DFT results

| Compound | Space group | System | Functional | Remark | Result | experimental value |
|---|---|---|---|---|---|---|
| ScIn2Se4 | R-3m | sheet, 1 layer | DFT-LDA | doubtful: it includes the strain energy of another functional's geometry | ΔHf -0.81 eV/atom | - |
| V9Mo2 | C2/m | Zr on the vanadium site (site 3 of 5), x_Zr = 11.1% | WC | - | DOS within ~0.4 eV of EF 1.353 states/eV per atom | - |
| CoCuAl3 | R3m | - | EAM (force field) | - | bulk modulus B 85 GPa | - |
| GeSiCSn | Pmc21 | Ga on the Si site, substitution level 1/8 | optB88-vdW | - | DOS within ~0.4 eV of EF 0.087 states/eV per atom | - |
| Hg3Se2Te | Cc | (010) surface, slab thickness = 13.3 Å | hybrid DFT (HSE06) | - | computed band gap 0.87 eV | - |
| V3PdCu | I4mm | - | optPBE-vdW | - | DOS within ~0.2 eV of EF 0.925 states/eV per atom | - |
| LiMgCl2Br | P21/m | (010) surface, slab thickness = 7.5 Å | DFT (r2SCAN) | - | E_surf 0.26 J/m² | - |
| Sc4Pt2AgCu | R-3m | neutral Cu antisite on the Ag site, 32-atom host supercell | DFT (PBEsol) | - | DOS within ~0.4 eV of EF 0.697 states/eV per atom | - |
| Ba2RhNi2 | R-3m | - | TM | doubtful: it includes the strain energy of another functional's geometry | ΔHf -0.04 eV/atom | - |
| SrCa2Cu9 | C2/m | - | PET-MAD-S 1.6 (machine-learned potential) | - | atomic volume 16.2 Å^3/atom | - |
| Y4Ga2O | I4/mmm | (100) surface, slab thickness = 4.5 Å | hybrid DFT (HSE06) | doubtful: this k-mesh is coarse for a metal | E_vac − E_CBM 2.43 eV | - |
| Pd5AuCu2 | I4/mmm | neutral Au vacancy, 32-atom cell, from the pure elements | hybrid DFT (HSE06) | doubtful: it includes the strain energy of another functional's geometry | formation enthalpy 1.31 eV | - |
| Mo4GaGeC2 | P-6m2 | (11-20) surface, slab thickness = 6.2 Å | HISS | - | DOS within ~0.2 eV of EF 0.419 states/eV per atom | - |
| B6P2AsSb3 | P3m1 | neutral vacant Sb site (site 2 of 3), 48-atom host supercell | DFT-LDA | - | M_tot per cell 1 μB; largest atomic spin magnetic moment 0.648 μB | - |
| K2HOBr | P21/m | - | WC | - | computed band gap 3.64 eV | - |
| fluorite-type AuIn2 | - | Si on the Au site, substitution level 1/8 | DFT (PBEsol) | - | DOS within ~0.4 eV of EF 0.342 states/eV per atom | - |
| L12 Fe3Ga | - | Li on the Fe site, substitution level 1/24 | MACE-MPA-0 (machine-learned potential) | - | substitution energy 0.13 eV | - |
| HfCoSi2 | Cmcm | - | DFT (PBEsol) | - | DOS within ~0.2 eV of EF 0.399 states/eV per atom | - |
| Y2Pt3AgGe4 | P-4m2 | neutral Pt antisite on the Y site, 30-atom host supercell | DFT (PBEsol) | - | DOS within ~0.4 eV of EF 0.421 states/eV per atom | - |
| rock-salt cadmium telluride | - | - | DFT (r2SCAN) | - | DOS within ~0.4 eV of EF 0.460 states/eV per atom; Hill shear modulus 22.49 GPa; Hill Young's modulus EH 59.24 GPa; elastic modulus C11 91.45 GPa; elastic modulus C12 35.17 GPa; elastic modulus C44 19.36 GPa | CdTe (F-43m): shear modulus = 14.2 GPa; CdTe (cubic, F-43m): Young's modulus = 36.52 GPa |
| Hg5ZnS6 | P3m1 | neutral S vacancy (site 2 of 6), 36-atom cell, from the pure elements | DFT (r2SCAN) | - | formation enthalpy 1.32 eV | - |
| SrV2O5 | P21/m | neutral O vacancy (next to 3 V), 32-atom cell | vdW-DF-cx | - | M_tot per cell 0.000 μB; largest atomic spin magnetic moment 0.936 μB | - |
| Ba3FeSb2O6 | P-3m1 | - | DFT (PBEsol) | not the ground state | ΔHf -1.88 eV/atom | - |
| HfGeO4 (hafnium germanate) | I41/amd | - | MACE-MPA-0 (machine-learned potential) | - | bulk modulus B 199 GPa | HfGeO4 (I41/a): bulk modulus = 242 GPa (high-pressure angle-dispersive powder X-ray diffraction) |
| antiperovskite tetramanganese nitride | Pm-3m | - | HSE12 | - | largest atomic spin magnetic moment 4.209 μB | ordered moment = 0.9 μB (perovskite type, for Mn, Mn(f) site, antiparallel to Mn(e)) |
| MgCo6AsP3 | P-6m2 | Mn on the Co site (4-fold site), substitution level 1/18 | MACE-MPA-0 (machine-learned potential) | - | substitution energy 0.36 eV | - |
| Al3GaP3Sb | Amm2 | - | SevenNet-0 (machine-learned potential) | - | transverse sound velocity vt of the polycrystalline aggregate 3.038 km s⁻¹; elastic Debye temperature θD 358.9 K | - |
| Ga2AlN2P | P63mc | Hg on the Ga site (3-fold site), x_Hg = 6.25% | r2SCAN+SOC | - | DOS within ~0.4 eV of EF 0.053 states/eV per atom | - |
| Zn2SnGeS6 | R3 | - | HSE06+D3 | - | computed band gap 2.00 eV | - |
| Sr2Ag4GaSn3 | C222 | La on the Sr site, substitution level 1/6 | r2SCAN+SOC | - | DOS within ~0.4 eV of EF 0.431 states/eV per atom | - |
| AgCuZn2 | R-3m | (11-20) surface, slab thickness = 5.5 Å | SOGGA | doubtful | DOS within ~0.2 eV of EF 0.322 states/eV per atom | - |
| Li3CeAs2 | P-3m1 | - | DFT (r2SCAN) | - | DOS within ~0.4 eV of EF 1.195 states/eV per atom; spin polarization near EF 88.30 %; largest atomic spin magnetic moment 0.803 μB | - |